Computed values

## zirconium nitride chloride (ZrNCl) (R$\bar{3}$m, no. 166), isolated sheet, 1 ML
vdW-DF-cx results
valence band maximum below the vacuum level: 6.7 eV

## tin diselenide (SnSe$_2$), isolated sheet, +0.5% in-plane biaxial strain
GGA-PBEsol results
valence band maximum below the vacuum level: 6.1 eV

## HfTiS$_6$, isolated sheet
rev-vdW-DF2 results
remark: doubtful
valence band maximum below the vacuum level: 5.7 eV

## rutile-type zirconia, (0 0 1) slab, 8.1 Å thick
LAK results
valence band maximum below the vacuum level: 5.5 eV

## ScAsSeTe2, sheet
WC results
remark: doubtful
valence band maximum below the vacuum level: 5.7 eV

## MgSn$_5$O$_6$, isolated sheet
r²SCAN results
remark: doubtful
valence band maximum below the vacuum level: 5.7 eV

## HgZnTe2 (R3m), (11-20) surface, 4.4 Å film
GGA-PBEsol results
valence band maximum below the vacuum level: 5.2 eV

## Ga2TeSe, neutral Se-on-Te antisite in a sheet, 36-atom cell
GGA-PBEsol results
remark: doubtful
valence band maximum below the vacuum level: 5.7 eV

## GdYBr$_6$ (C2, no. 5), isolated sheet, 1 ML
PBE+D3(BJ) results
valence band maximum below the vacuum level: 7.5 eV

## Sc$_5$InN$_6$ (Cmmm, no. 65), (0 1 0) slab, 20.5 Å thick
GGA-PBE results
valence band maximum below the vacuum level: 3.9 eV

## tetradymite-type Bi$_2$Se$_2$Te, isolated sheet, 3L
PBE+D3(BJ) results
valence band maximum below the vacuum level: 5.4 eV

## brucite (MgH$_2$O$_2$), isolated sheet, 1 ML
PBEsol+D3 results
valence band maximum below the vacuum level: 4.5 eV

## In$_2$GaAlN$_4$ (P3m1, no. 156), (11$\bar{2}$0) slab, 6.7 Å thick
HSE06@PBE results
valence band maximum below the vacuum level: 6.2 eV

## hexagonal-diamond Ge (P63/mmc), (10-10) surface, 17.3 Å film, hydrogen-capped
HSE results
remark: doubtful: the step to a band edge, which was taken from another method's bands, may not hold here
valence band maximum below the vacuum level: 4.6 eV

## YAlO3 (Pnma), (100) surface, 8.0 Å film
DFT-LDA results
valence band maximum below the vacuum level: 6.6 eV

## orthorhombic germanium selenide, isolated sheet, 2L
r²SCAN results
valence band maximum below the vacuum level: 4.7 eV
experiment: GeSe (orthorhombic (GeS-type, Pnma)): ionisation energy 5.47 eV (photoemission)